Calculated properties

[SOGGA] Ta4GaGeC2(11-20) surface (P-6m2, #187), 7.9 Å thin film: density of states within about 0.2 eV of the Fermi energy = 0.514 states/eV per atom
[r2SCAN meta-GGA] Cu2HfS3 (P2_1/m, #11): mean atomic volume = 19 Å³/atom
[HSE06 hybrid DFT] SrMg6Ge2 (P4/mmm), Si substituting for Ge, 1 in 8: density of states within about 0.4 eV of the Fermi energy = 0.282 states/eV per atom
[HSE06 hybrid DFT] Fe3B7O13Cl (R3c, #161), neutral vacancy on the B sublattice (V_B) (site 2 of 3), 48 atoms per supercell, pure elements as reference (remark: doubtful: it includes the strain energy of another functional's geometry): defect formation enthalpy ΔHf = 8.5 eV
[SevenNet-l3i5 (machine-learned potential)] Cd2SnO4 (Pbam, #55): mean atomic volume = 13 Å³/atom; vs expt.: volume 12.51 Å³/atom (diffraction)
[r2SCAN meta-GGA] NaSrGaF6 (P312, #149), neutral interstitial O (O_i), 27 atoms per supercell, pure elements as reference: defect formation enthalpy ΔHf = 2.5 eV
[r²SCAN+rVV10] TaCo4Al3(100) surface (I4/mmm, #139), 6.1 Å thin film (remark: doubtful: it includes the strain energy of another functional's geometry): E_surf = 2.6 J m⁻²
[DFT-LDA] TaSi2 (P3_112, #151): density of states within about 0.4 eV of the Fermi energy = 0.298 states/eV per atom
[PET-OMat-S (machine-learned potential)] TiTa2Nb3Ge3 (R3, #146): mean atomic volume = 18 Å³/atom
[MACE-MPA-0+D3(BJ) (machine-learned potential)] Hf2TiSnS8 (C2/m), sheet, 1 layer: formation energy from the elements = -1.2 eV per atom
[GGA-PBEsol] ScGaAl8N10 (C2/m, #12) (remark: doubtful): conduction-band effective mass = 0.69 mₑ
[MS2] Cd2HgSe2Te(100) surface (Imm2, #44), 11.0 Å thin film: calculated minimum direct band gap = 0.917 eV